We ran DFT-r2SCAN on Mg3BN3 (P63/mmc, No. 194) (uniaxial [1-100] strain of +1.5%) and found that its cell length a is 3.569 Å, its c is 15.97 Å, its calculated density is 2.397 g/cm³, its mean nearest-neighbour distance is 1.739 Å, its shortest N–neighbor distance in the first coordination shell is 1.340 Å and its maximum first-shell N–neighbour separation r_max is 2.052 Å. As measured, Mg3BN3 (hexagonal, Mg3BN3(I), low-pressure phase, P63/mmc) has a density of 2.39 g/cm³. As measured, unstrained Mg3BN3 (P63/mmc) has a = 3.545, c = 16.035 Å (diffraction).
When the gallium aluminum phosphide Ga2AlP3 (P3m1, No. 156) (+1% (0001) biaxial strain) is calculated with DFT-r2SCAN, the (0001) out-of-plane strain is -0.429 %.
When alpha-V2O5 (Pmmn) (+1.5% shear strain between [010] and [100]) is calculated with DFT-PBEsol, the frequency of the lowest Γ-point optical mode (negative values denote imaginary frequencies) is 63.29 cm^-1, the ε_∞ (isotropic average) is 5.457 and the direction-averaged n(0) is 2.336. Measurements on unstrained V2O5 (Pmmn) find an electronic permittivity of 4 and a refractive index of 2.42.
When CuAu-ordered CuGaS2 is calculated with OFR2, the hole conductivity effective mass (directional harmonic mean) is 0.359 m_0. Measurements on CuGaS2 (chalcopyrite, I-42d) find a hole mass of 0.69 m_e.
When OsB2 (P63/mmc) is calculated with r2SCAN+SOC, the DOS within ~0.2 eV of E_F is 0.293 states/eV per atom.
When GeSSe (Pmn21, No. 31) is calculated with r2SCAN+D3(BJ), the V/N is 21.3 Å3/atom.
When SrSnSeO6 (P312, No. 149) is calculated with PBEsol+D3(BJ), the V/N is 13.7 Å3/atom.
When Sn2In2STe4 (P-3m1, No. 164) is calculated with LDA (VWN), the DOS within ~0.2 eV of E_F is 0.200 states/eV per atom.
We ran TASK on zinc-blende AlAs (-0.5% (111) biaxial strain) and found that its theoretical band gap E_g is 2.40 eV. Measurements on unstrained AlAs (zincblende, F-43m) find a band gap of 2.13 eV (300 K).
We ran DFT-HSE06 on Cs2GeCl5Br (I4mm, No. 107) (uniaxial [110] strain of +0.8%) and found that its theoretical minimum direct band gap is 3.228 eV.
We ran DFT-PBEsol on Cd4SiGeO8 (F-43m) (remark: doubtful) and found that its ε_∞ (isotropic average) is 4.783 and its direction-averaged n(0) is 2.187.
We ran CHGNet 0.3.0+D3(BJ) (machine-learned potential) on F (P63/m, No. 176) (under 2 GPa) (remark: doubtful: it relaxed to a cell whose proportions differ from the given one's by over 8%) and found that its V/N is 11.7 Å3/atom.
When Ta2SiC (Immm, No. 71) is calculated with HISS, the V/N is 14.4 Å3/atom.
We ran DFT-HSE06 on LiNbO3-type MgTiO3 (R3c, No. 161) and found that its theoretical minimum direct band gap is 5.333 eV. Experiment gives MgTiO3 (geikielite, R-3) a band gap of 3.7 eV.
We ran DSH on MgZn7S5Se3 (P3m1, No. 156) and found that its theoretical minimum direct band gap is 3.268 eV.
We ran rSCAN on AlSiP (P3m1, No. 156) (-1.5% (0001) biaxial strain) and found that its ΔE vs. the undeformed cell is 6.284 meV per atom and its mean in-plane stress (negative in compression) is -3.294 GPa.
We ran DFT-r2SCAN on the tin lead oxide SnPb3O6 (R3, No. 146) and found that its bulk elastic modulus is 26 GPa.
We ran WC on BeZnTe2 (I-42d) and found that its CBM effective mass is 0.34 m_0.
We ran r2SCAN0 on the magnesium cadmium mercury selenide MgCdHgSe3 (Imm2, No. 44) and found that its theoretical band gap E_g is 2.33 eV.
When MnRh2Al3 (P4/mmm) (+1.5% biaxial strain in the (001) plane) is calculated with LDA (VWN), the DOS within ~0.2 eV of E_F is 0.469 states/eV per atom, the spin polarization near the Fermi level is -22.43 % and the maximum local spin moment is 2.067 μB.
When Ga4Sn3GeSe4 (Cm, No. 8) is calculated with rVV10, the DOS within ~0.4 eV of E_F is 0.219 states/eV per atom and the formation energy referenced to the R-3m phases of GaGeSe and GaSnSe is 5.986 meV per atom.
When the scandium aluminum nitride Sc2AlN3 (Cmcm, No. 63) is calculated with PET-OMat-S (machine-learned potential), the V/N is 10.6 Å3/atom.
We ran DFT-PBEsol on Ba6CoNi2Ge3 (Cm) and found that its DOS within ~0.4 eV of E_F is 0.936 states/eV per atom, its spin polarization near the Fermi level is -9.05 %, its max. Γ phonon freq. (computed cell) is 206.7 cm^-1 and its formation energy referenced to the R3m phases of Ba2NiGe and Ba2CoGe is 0.685 meV per atom.
We ran DFT-r2SCAN on the aluminum gallium oxide AlGaO2 (Cc, No. 9) and found that its max. Γ phonon freq. (computed cell) is 764.0 cm^-1 and its formation energy referenced to the Imm2 phases of GaO and AlO is -55.33 meV per atom.